{"formula": "cubic RbGeBr3", "sg": "Pm-3m", "xc": "HSE06+D3", "energy of formation [eV/atom]": -1.16}
{"formula": "Mg4SiP4", "sg": "No. 215", "xc": "HSE", "calculated band gap [eV]": 0.09}
{"formula": "BaCu2S2 (barium copper sulfide)", "sg": "No. 164", "xc": "r²SCAN", "volume [Å³/atom]": 20.1, "experiment": "BaCu2S2 (Pnma): volume = 19.67 Å³/atom (diffraction)"}
{"formula": "Co2O5P", "sg": "No. 91", "xc": "r2SCAN+U", "largest altermagnetic splitting [eV]": 0.34, "mean altermagnetic splitting [eV]": 0.075, "lead of the best altermagnetic order over the best other [meV per magnetic atom]": 19.5}
{"formula": "Li2MgCdP2", "sg": "P-4m2", "xc": "r²SCAN", "density [g/cm³]": 3.21, "energy above competing phases [meV/atom]": 1, "cohesive energy [eV/atom]": 2.85}
{"formula": "Hf-Ni-Ir-Al compound Hf3Ni2IrAl3", "sg": "No. 189", "xc": "r²SCAN", "energy of formation [eV/atom]": -0.79}
{"formula": "LiCrTe2", "sg": "P-3m1", "xc": "HSE", "narrowing of the HSE06 gap on aligning the spins [eV]": 0.49, "HSE06 gap with parallel spins [eV]": 0.30}
{"formula": "Li2AgF6 (lithium silver fluoride)", "sg": "No. 136", "xc": "r²SCAN", "density [g/cm³]": 3.89, "energy above competing phases [meV/atom]": -8, "cohesive energy [eV/atom]": 3.23}
{"formula": "carborundum", "sg": "No. 166", "xc": "GGA-PBE", "volume [Å³/atom]": 11.1, "experiment": "SiC (24-layer polytype, R3m): volume = 10.37 Å³/atom (diffraction)"}
{"formula": "VFe", "sg": "Pm-3m", "case": "no spin", "xc": "GGA-PBE", "density [g/cm³]": 7.55, "cohesive energy [eV/atom]": 5.23, "states at Fermi level [per eV per atom]": 2.80}
{"formula": "Rb3MnO4 (rubidium manganese oxide)", "sg": "No. 11", "xc": "GGA-PBE", "energy of formation [eV/atom]": -1.70}
{"formula": "Lu2La2TeSe5", "sg": "No. 8", "xc": "optB86b-vdW", "energy of formation [eV/atom]": -1.90}